First-principles data

Crystal & Symmetry & Case & Functional & Remark & Highest-frequency Γ mode without LO–TO splitting [cm^-1] & lab value \\
\hline
β-molybdenum disilicide & - & - & DFT (PBEsol) & without LO-TO splitting & 417 & MoSi2 (I4/mmm): highest zone-centre phonon 440 cm⁻¹ (Raman scattering) \\
orthorhombic MgZrCo & Cmcm & pressure: 6 GPa & r2SCAN meta-GGA & without LO-TO splitting & 312 & - \\
Ru7Ir & Cmm2 & - & DFT (PBEsol) & without LO-TO splitting & 262 & - \\
orthorhombic In$_2$GaBP$_4$ & Pmm2 & - & r2SCAN meta-GGA & without LO-TO splitting & 609 & - \\
zinc-blende boron phosphide & - & -1% strain applied along the [110] axis & DFT (PBEsol) & without LO-TO splitting & 821 & unstrained BP (zinc blende, F-43m): highest zone-centre phonon 794 cm⁻¹ (300 K, Raman scattering) \\
tetragonal YCu$_2$Si$_2$ & I4/mmm & - & DFT (PBEsol) & without LO-TO splitting & 457 & - \\
monoclinic Y$_4$GaN$_5$ & C2/m & - & PET-OMat-S (machine-learned potential) & without LO-TO splitting & 546 & - \\
trigonal B$_2$Al$_4$P$_5$As & P3m1 & biaxially strained by -0.75% in the (0001) plane & DFT (PBEsol) & without LO-TO splitting & 706 & - \\
tetragonal YBaCuFeO$_5$ & P4mm & uniaxial ε_[001] = +2%, ε$_⊥$ = 0 & DFT (PBEsol) & not the ground state; without LO-TO splitting & 587 & unstrained YBaCuFeO5 (alloy, P4/mmm): highest zone-centre phonon 675 cm⁻¹ (300 K, Raman) \\
Ag3Cd2BiO6 & C2/m & -1% biaxial strain in the (010) plane & r2SCAN meta-GGA & without LO-TO splitting & 594 & - \\
rhombohedral ZrS$_2$ (zirconium(IV) sulfide) & R-3m & biaxially strained by -0.5% in the (0001) plane & PET-OMAD-S+D3(BJ) (machine-learned potential) & without LO-TO splitting & 358 & unstrained ZrS2 (1T trigonal (phase I), P-3m1): highest zone-centre phonon 332.7 cm⁻¹ (powder, Raman scattering) \\
chalcopyrite copper gallium selenide & - & biaxially strained by +2.25% in the (110) plane, cell otherwise fixed & r2SCAN meta-GGA & without LO-TO splitting & 230 & unstrained CuGaSe2 (I-42d): highest zone-centre phonon 257 cm⁻¹ (polarised infrared reflectivity) \\